Formula & Symmetry & System & Theory & Calculated band gap [eV] & experimental value \\
\hline
magnesium beryllium selenide MgBeSe$_2$ & P3m1, trigonal & (11-20) face, 5.8 Å thick film & PBEsol & 2.66 & - \\
AsP & C2/m, monoclinic & ultrathin sheet, layer number N = 1 & HSE06+D3(BJ) & 2.45 & bulk AsP (alloy, Cmce): band gap 0.23 eV (FTIR absorption) \\
tantalum vanadium molybdenum carbide TaVMoC$_2$ & R3m, rhombohedral & (11-20) face, 4.5 Å thick film & N12 & 0.00 & - \\
Ga2Se3 & C2/m & sheet, 1 layer & HISS & 2.37 & bulk Ga2Se3 (phase not stated): band gap 1.98 eV \\
lead tin mercury sulfide Pb$_2$Sn$_2$HgS$_5$ & Cm, monoclinic & (010) face, 8.3 Å thick film & r2SCAN & 1.44 & - \\
calcium mercury bromide CaHgBr$_2$ & R-3m, rhombohedral & - & HSE06 & 3.76 & - \\
Cs4AsP5 & Cm & - & PBE0 & 2.08 & - \\
Mo-W compound MoW$_3$ & Fm-3m, cubic & - & WC & 0.00 & - \\
magnesium sulfide MgS$_2$ & Pa-3, cubic & (001) face, 15.2 Å thick film & r2SCAN & 2.76 & - \\
Mg-Sc-In compound MgSc$_3$In$_2$ & - & thin film exposing the (10-10) face, ~9 Å thick ({211} of the parent cubic lattice), outermost In replaced by Ga & r2SCAN & 0.00 & - \\
La4HfAs5 & I4 & (100) surface, 9.4 Å film & PBEsol & 0.00 & - \\
titanium molybdenum germanide Ti$_2$MoGe$_6$ & C222, orthorhombic & - & HSE06 & 0.00 & - \\
In$_4$NP$_2$As (010) surface & Cm, monoclinic & 6.0 Å thick film & r²SCAN+rVV10 & 0.88 & - \\
Al$_2$PAs (100) surface & Pca2$_1$, orthorhombic & 10.2 Å thick film & sX-LDA & 1.68 & - \\
scandium copper selenide ScCuSe$_2$ & C2/m, monoclinic & (100) face, 12.5 Å thick film & HSE12s & 1.69 & - \\
BaHBrCl & Pm, monoclinic & - & GW (G₀W₀@HSE06) & 7.73 & - \\
Ti6N5 & C2/m & - & HISS & 0.00 & - \\
La4Y4Sc & I4/mmm & - & PBEsol & 0.00 & - \\
LiCsSeO$_4$ (110) surface & F-43m, cubic & 14.4 Å thick film & r2SCAN & 4.39 & - \\
Ba-Au compound Ba$_3$Au$_4$ & - & thin film exposing the (010) face, thickness of about 12 Å, with substitution of the outermost Au by Ag & PBEsol & 0.00 & - \\
Cd$_3$Mg$_2$SeTe$_4$ (11-20) surface & R3m, rhombohedral & 6.8 Å thick film & HSE12 & 2.78 & - \\
beryllium nickel oxide Be$_6$NiO$_8$ & Fm-3m, cubic & - & HSE06 & 3.58 & - \\
Sc-Zr-Zn compound ScZr$_2$Zn$_6$ & - & thin film exposing the (10-10) face, approximately 13 Å in thickness, {11-20}-oriented in the parent hexagonal frame, indium in place of the outermost zinc & HISS & 0.00 & - \\
potassium sodium gold phosphide KNa$_2$Au$_3$P$_2$ & R-3m, rhombohedral & - & LDA & 0.15 & - \\
GeO2 & Ibam & - & MS2 & 3.63 & GeO2 (rutile, P42/mnm): band gap 4.68 eV \\
Hg$_4$CdS$_2$Se$_3$ (100) surface & I-4m2, tetragonal & 8.5 Å thick film & HSE06 & 1.45 & - \\
Mo (001) surface & Pm-3n, cubic & 8.1 Å thick film & MS0 & 0.00 & bulk Mo (Im-3m): band gap 0 eV (a metal, no gap) \\
B11 AuTi (100) surface & - & 6.6 Å thick film & HISS & 0.00 & - \\
Ag-Al compound AgAl & C2/m, monoclinic & (100) face, 8.2 Å thick film & HSEsol & 0.00 & - \\
aluminum boride AlB$_2$ & - & thin film exposing the (11-20) face, thickness of about 8 Å, with substitution of the outermost Al by Zr & PBEsol & 0.00 & - \\
Ti2ZnAl & P4/mmm & (110) surface, 5.9 Å film & HSE06 & 0.00 & - \\
IrPtGe2 & P21/m & - & WC & 0.00 & - \\